Computed values

Task: estimate the hybrid DFT (HSE06) result for the thallium indium gallium selenide TlIn2GaSe4 [I222].
Answer: calculated Eg 0.6 eV

Task: estimate the hybrid DFT (HSE06) result for the sodium indium telluride NaInTe2 [Ibam].
Answer: calculated Eg 1.6 eV

Task: estimate the revTPSS result for L12 Pt3Sc.
Answer: calculated Eg 0.0 eV

Task: estimate the hybrid DFT (HSE06) result for C5N4 [I-43m].
Answer: calculated Eg 8.2 eV

Q: What does DD-RSH-CAM with spin-orbit coupling give for α-Ge?
A: The calculated Eg is 0.6 eV.

Q: What does GW (G₀W₀@r²SCAN) give for wurtzite AlN?
A: The calculated Eg is 6.4 eV.
When it is measured, the band gap is 6.2 eV (adamantine, 300 K).

Task: estimate the r²SCAN+rVV10 result for Cd4TeS3 [Pmn2_1].
Answer: calculated Eg 1.4 eV

Q: What does hybrid DFT (HSE06) give for ZrTiS6 [Pm]?
A: The calculated Eg is 1.5 eV.

Task: estimate the hybrid DFT (HSE06) result for BaLu2O4 [Cmcm].
Answer: calculated Eg 4.4 eV

Q: What does hybrid DFT (HSE06) give for orthorhombic SnZnN2 [Pna2_1]?
A: The calculated Eg is 1.3 eV.

Task: estimate the r²SCAN+rVV10 result for the barium indium oxide Ba8In8O19 [Cm].
Answer: calculated Eg 1.9 eV

Q: What does hybrid DFT (HSE06) give for Ca4HfO6 [R-3c]?
A: The calculated Eg is 5.4 eV.

Q: What does r²SCAN+rVV10 give for Ta3MoS8 [Cm]?
A: The calculated Eg is 0.0 eV.

Task: estimate the DFT (r2SCAN) result for NaCl-type PaAs.
Answer: calculated Eg 0.0 eV

Q: What does hybrid DFT (HSE06) give for zincblende BeSe [F-43m]?
A: The calculated Eg is 3.5 eV.
In the lab, it shows a band gap of 4.0 eV.

Task: estimate the hybrid DFT (HSE06) result for CaC4O4 [I4_1/amd].
Answer: calculated Eg 5.4 eV

Q: What does G0W0 with spin-orbit coupling give for CdMgSeS [P3m1]?
A: The calculated Eg is 2.8 eV.

Q: What does an optimally tuned hybrid with spin-orbit coupling give for the silver indium sulfide AgIn5S8 [F-43m]?
A: The calculated Eg is 1.2 eV.
Experimentally, AgIn5S8 (alloy, Fd-3m) has a band gap of 1.9 eV (20 K, optical absorption edge).

Q: What does G0W0 with spin-orbit coupling give for Ga4GeSb2Se [I-4]?
A: The calculated Eg is 0.6 eV.

Task: estimate the DFT (r2SCAN) result for the calcium thallium nitride Ca7Tl3N2 [Cmmm].
Answer: calculated Eg 0.0 eV

Task: estimate the an optimally tuned hybrid with spin-orbit coupling result for the zinc tungsten oxide ZnWO4 [P2/c].
Answer: calculated Eg 4.8 eV

Q: What does hybrid DFT (HSE06) give for ScIn3S6 [R3]?
A: The calculated Eg is 2.4 eV.

Task: estimate the DFT (r2SCAN) result for the thallium magnesium fluoride Tl2MgF4 [I4/mmm].
Answer: calculated Eg 4.0 eV

Task: estimate the HSE06+D3 result for SrTiN2 [P4/nmm].
Answer: calculated Eg 1.9 eV
Measurements on it find a band gap of 1.63 eV (polycrystal, optical absorption edge).

Task: estimate the DFT (r2SCAN) result for SnPbTeSe [R3m].
Answer: calculated Eg 0.5 eV

Task: estimate the DD-r²SCANH with spin-orbit coupling result for the thallium lutetium telluride TlLuTe2 [R-3m].
Answer: calculated Eg 1.1 eV

Task: estimate the hybrid DFT (HSE06) result for tetragonal Ru2Si3.
Answer: calculated Eg 0.9 eV
When it is measured, the band gap is 0.44 eV (high-temperature, thermal gap).

Q: What does HSE06+D3 give for chalcopyrite-ordered Ga2SbAs?
A: The calculated Eg is 1.3 eV.
In the lab, GaAs0.5Sb0.5 (alloy, F-43m) shows a band gap of 0.81 eV.

Task: estimate the HSE06+D3 result for the potassium beryllium phosphide K4BeP2 [R-3m].
Answer: calculated Eg 2.1 eV

Task: estimate the hybrid DFT (HSE06) result for the sodium zirconium selenide Na2ZrSe3 [C2/m].
Answer: calculated Eg 2.1 eV

Q: What does r²SCANh give for La2Ca3SrSb2O12 [P1]?
A: The calculated Eg is 5.7 eV.

Task: estimate the r²SCANh result for the terbium copper telluride TbCuTe2 [P3m1] (remark: 4f levels left out).
Answer: calculated Eg 1.2 eV